DFT results

With AM05, we obtain for TaTiRu4Rh2Al4 [I4mm] (remark: doubtful: it includes the strain energy of another functional's geometry) a ΔH_f of -0.76 eV per atom. Calculations on CaYCu2Ga4 [Amm2] with DFT-PBEsol yield a ΔH_f of -0.49 eV per atom. With r2SCAN+rVV10, we obtain for SrMgSn [Pnma] (remark: doubtful: it includes the strain energy of another functional's geometry) a ΔH_f of -0.67 eV per atom. With PET-OMat-S (machine-learned potential), we obtain for YAgZrS4 [Imma] a ΔH_f of -1.46 eV per atom. With DFT-PBEsol, we obtain for Ga3AlBAs5 [Cm] a ΔH_f of -0.20 eV per atom. With HSE06+D3(BJ), we obtain for BiIn3Te6 [P21/m] (remark: doubtful: it includes the strain energy of another functional's geometry) a ΔH_f of -0.27 eV per atom. Calculations on Na6TeSeH2 [Fm-3m] with DFT-HSE06 yield a ΔH_f of -0.74 eV per atom. With r2SCAN+D4, we obtain for wurtzite CdSe [P63mc] (remark: doubtful: it includes the strain energy of another functional's geometry) a ΔH_f of -0.74 eV per atom. In the lab, it shows a formation enthalpy of -140 kJ/mol (298 K, thermochemical tables). With DFT-HSE06, we obtain for Hf2PdNi3Al2 [P3m1] (remark: doubtful: it includes the strain energy of another functional's geometry) a ΔH_f of -0.73 eV per atom. With WC, we obtain for Cd4TeS2Se [Cm] (remark: doubtful: it includes the strain energy of another functional's geometry) a ΔH_f of -0.52 eV per atom. With TM, we obtain for Ni3V2O8 [Cmce] (remark: doubtful: it includes the strain energy of another functional's geometry) a ΔH_f of -1.72 eV per atom. Calculations on Rb2KAs [P63/mmc] with SevenNet-0 (machine-learned potential) yield a ΔH_f of -0.31 eV per atom. With DFT-r2SCAN, we obtain for Zr2Se3Te [C2/m] (remark: doubtful: it includes the strain energy of another functional's geometry) a ΔH_f of -1.44 eV per atom. Calculations on LiSr4Nb3O12 [Im-3m] with DFT-PBEsol yield a ΔH_f of -2.91 eV per atom. With DFT-r2SCAN, we obtain for AlB2-type ScB2 a ΔH_f of -0.92 eV per atom. In experiments on it, the formation enthalpy is -1.06 eV/atom (298 K, solute-solvent drop calorimetry). Calculations on Gd2S3-type Sc2O3 [Pnma] with LAK (remark: doubtful: it includes the strain energy of another functional's geometry) yield a ΔH_f of -3.73 eV per atom. Measurements on Sc2O3 (Ia-3) find a formation enthalpy of -1908 kJ/mol, or -3.956 eV/atom (298 K, Kubaschewski thermochemical tables). Calculations on Mg2MoWN4 [C2/m] with DFT-r2SCAN yield a ΔH_f of -1.12 eV per atom. With DFT-r2SCAN, we obtain for Ga6Al4As5P3Sb2 [C2] a ΔH_f of -0.45 eV per atom. Calculations on CdSiPAs [I212121] with vdW-DF-C09 yield a ΔH_f of -0.12 eV per atom. With DFT (LDA), we obtain for Zr8N2O [C2/m] (remark: doubtful: it includes the strain energy of another functional's geometry) a ΔH_f of -1.49 eV per atom. With MS1, we obtain for HfTiNi2 [P21/m] (remark: doubtful: it includes the strain energy of another functional's geometry) a ΔH_f of -0.48 eV per atom. With TM, we obtain for CaWF6 [Fm-3m] (remark: doubtful: it includes the strain energy of another functional's geometry) a ΔH_f of -2.82 eV per atom. Calculations on TiCo2NiSi2 [Pmn21] with DFT-HSE06 (remark: doubtful: it includes the strain energy of another functional's geometry) yield a ΔH_f of -0.43 eV per atom. With r2SCAN+rVV10, we obtain for TiW2NbSe8 [P-6m2] a ΔH_f of -0.83 eV per atom. With MACE-MPA-0+D3(BJ) (machine-learned potential), we obtain for MgGeO3 [P21/m] a ΔH_f of -2.33 eV per atom. Experimentally, MgGeO3 (phase not stated) has a formation enthalpy of -1208.3 kJ/mol (298 K). Calculations on Mo5Pt4 [I4/mmm] with DFT-HSE06 (remark: doubtful: it includes the strain energy of another functional's geometry) yield a ΔH_f of -0.19 eV per atom. With DFT (LDA), we obtain for Ba2PtAl2 [R-3m] (remark: doubtful: it includes the strain energy of another functional's geometry) a ΔH_f of -0.53 eV per atom. With DFT-HSE06, we obtain for Nb3TiC2Ge2 [P3m1] (remark: doubtful: it includes the strain energy of another functional's geometry) a ΔH_f of -0.72 eV per atom. With r2SCAN+SOC, we obtain for PtAuCuIn [I-4m2] a ΔH_f of -0.25 eV per atom. Calculations on TiCu3Al2 [P63/mmc] with DFT-PBEsol yield a ΔH_f of -0.28 eV per atom. Calculations on CeNi9Si2 [I41/amd] with DFT-r2SCAN yield a ΔH_f of -0.45 eV per atom. Calculations on Ni6Cu5Al [Immm] with vdW-DF2 (remark: doubtful: it includes the strain energy of another functional's geometry) yield a ΔH_f of -0.02 eV per atom.